Simulation summary

Ga7As5Sb2 (space group P1), neutral Ga-on-Sb antisite (site 1 of 2), 28-atom cell, from the pure elements | DFT (PBEsol) (remark: doubtful) | ΔE_f 1.09 eV
Pt3Ni2Au (space group P4/mmm) | EAM (force field) | V/N 13.8 Å^3/atom
Pt4Ni3PdGe4 (space group I-42m) | r2SCAN meta-GGA | density of states within about 0.4 eV of the Fermi energy 0.222 states/eV per atom | energy of mixing ΔE_mix (reference states: PtNiGe and PtPdGe, both in space group P4/nmm) 12.98 meV atom⁻¹
Nb3W (space group R-3m), (0001) surface, 3.7 Å film | SCAN+rVV10 | density of states within about 0.2 eV of the Fermi energy 1.047 states/eV per atom
Sc2AsO (space group R-3m) | vdW-DF-cx | density of states within about 0.4 eV of the Fermi energy 0.392 states/eV per atom
ordered Ga0.875Al0.125Sb (space group Cm), point defect Cd_Ga (site 5 of 7), site fraction 1/21 | r2SCAN meta-GGA | unit cell dimension a 7.533 angstrom | b lattice parameter 4.350 angstrom | lattice constant c 28.51 angstrom | average distance from the dopant site to its 4 nearest neighbors 2.760 angstrom | relative variation of the volume per atom 0.634 %
NbRuAu (space group Cmcm) | MACE-MPA-0 (machine-learned potential) (remark: without LO-TO splitting) | highest-frequency Γ mode without LO–TO splitting 189 cm^-1
ZrI2Cl (space group Ama2), point defect Ta_Zr, site fraction 1/8 | MS-PBEl (remark: doubtful) | density of states within about 0.4 eV of the Fermi energy 0.477 states/eV per atom
Sc4P3Te (space group P63/mmc), N substituting for P (site 1 of 2), 1 in 18 | r2SCAN meta-GGA | substitution energy 0.85 eV
SrAgO2 (space group P4/mmm), neutral Sr vacancy, 32-atom cell, from the pure elements | DFT (PBEsol) | ΔE_f 6.91 eV
UAsS (space group P4/nmm) | DFT (PBEsol) | unit cell dimension a 3.801 angstrom | lattice constant c 7.925 angstrom | calculated density 10.01 g/cm³ | average distance from each atom to its closest neighbor 2.723 angstrom | shortest interatomic distance 2.688 angstrom; vs lab value: a = 3.874, c = 8.158 Å (diffraction), density 9.326 g/cm³ (PbFCl type, X-ray diffraction)
(111)-oriented PuRh3 surface (space group Pm-3m), 9.1 Å thin film | SOGGA (remark: doubtful: it includes the strain energy of another functional's geometry) | surface energy γ 2.31 J/m²
IrPd3As8 (space group R-3), point defect Sb_As (next to 1 As and 3 Pd), site fraction 1/16 | HSE06 hybrid DFT | substitution energy 0.18 eV
ordered Hf0.5Ti0.5NiCuGa (space group P-4m2), point defect v_Ti[0], 32-atom supercell | SG4 | density of states within about 0.4 eV of the Fermi energy 0.508 states/eV per atom
MgCo (space group Fd-3m), point defect Co_i[0], 24-atom supercell, Mg-rich conditions | r2SCAN meta-GGA | ΔE_f 1.83 eV
1T-TaTe2 (space group P-3m1), sheet, 2 layers | r²SCAN+D3(BJ) | density of states within about 0.2 eV of the Fermi energy 0.583 states/eV per atom
TiRh3 (space group Pm-3m), point defect Mo_Rh, site fraction 1/24 | PET-MAD-S 1.6 (machine-learned potential) | substitution energy 0.95 eV
(010)-oriented PdNi2Ge2 surface (space group Pm), 12.9 Å thin film | DFT (PBEsol) | workfunction 4.77 eV
Sc4Si3 (space group I-43d), point defect Ge_Si, site fraction 1/12 | TM | density of states within about 0.4 eV of the Fermi energy 0.500 states/eV per atom
Hg3Mg6Se4S2Te3 (space group Cm) | r²SCAN+D3(BJ) (remark: doubtful: it includes the strain energy of another functional's geometry) | energy of mixing ΔE_mix (reference states: HgMg2Se2Te and HgMg2S2Te, both in space group P3m1) -0.042 meV atom⁻¹
SnGe2Si4C3 (space group Cm) | PET-MAD-S 1.6 (machine-learned potential) | bulk modulus K 124 GPa
(010)-oriented CsLiCdO2 surface (space group P-1), 5.6 Å thin film | SCAN+rVV10 | EA 2.03 eV
(111)-oriented fluorite-type radium difluoride surface, 11.0 Å thin film | HSE06 hybrid DFT | calculated electronic band gap 7.40 eV
(100)-oriented WPd2 surface (space group Immm), 4.1 Å thin film | HSE06 hybrid DFT (remark: doubtful: it includes the strain energy of another functional's geometry) | surface energy γ 2.43 J/m²